2H-silver gallium oxide | HSE06 | E_form -1.28 eV/atom
high-temperature V3O5 [C2/c] | r²SCAN | volume 10.1 Å3/atom; vs expt.: volume 10.17 Å³/atom (diffraction)
cubic ZnIn2S4 [Fd-3m], start: r²SCAN | G₀W₀@r2SCAN | lowest direct QP gap from one-shot GW starting from r2SCAN 2.80 eV | lowest direct bandgap relative to the fundamental bandgap (one-shot GW from r2SCAN) 0.14 eV; vs expt.: ZnIn2S4 (hexagonal, P63mc): band gap 2.5 eV (powder, 300 K, UV-Vis diffuse reflectance)
monoclinic potassium metavanadate (KVO3) [C2/c] | r2SCAN+U | E_form -2.42 eV/atom; vs expt.: KVO3 (orthorhombic, Pbcm): formation enthalpy -1170 kJ/mol, or -2.425 eV/atom